First-principles data

When FeNi<sub>3</sub> in I4/mmm, #139 is calculated with LDA, the net magnetic moment is 1.09 μB/atom. Experimentally, FeNi3 (Pm-3m) has a saturation moment per atom of 1.183 μB (magnetic induction).

When AsCdP in C2, #5 (at 2 GPa) is calculated with HSE06, the density of states within about 0.2 eV of the Fermi level is 0.241 states/eV per atom.

We ran LAK on ordered MgTiIrIn<sub>0.5</sub>Al<sub>0.5</sub> in P-4m2, #115 (-1% biaxial strain in the (001) plane) and found that its theoretical band gap is 0.91 eV.

When ordered BaSe<sub>0.8</sub>Te<sub>0.2</sub> in I4/m, #87 is calculated with PET-OMAD-S+D3(BJ) (machine-learned potential), the elastic constant C44 is 11.46 GPa, the Poisson's ratio (Hill average) is 0.281, the longitudinal speed of sound in a polycrystal is 3.584 km/s, the transverse speed of sound in a polycrystal is 1.978 km/s and the elastic Debye temperature is 200.4 K.

When ClF<sub>3</sub>Na<sub>2</sub>Pd in Amm2, #38 is calculated with PBEsol+DMFT, the theoretical band gap is 0.81 eV.

We ran r²SCAN on AlCo<sub>3</sub>RuTi<sub>3</sub> in C222<sub>1</sub>, #20 (+2.25% shear strain between [100] and [010]) and found that its net magnetic moment is 0.25 μB/atom.

We ran HSE06 on ordered Cs<sub>0.5</sub>Rb<sub>0.5</sub>ZnBi in P4mm, #99 and found that its theoretical band gap is 0.00 eV.

When C<sub>14</sub>H<sub>8</sub>AuAs<sub>6</sub>O<sub>2</sub> in P-1, #2 (at 3 GPa) is calculated with r2SCAN+D3(BJ), the density of states within about 0.4 eV of the Fermi level is 0.108 states/eV per atom.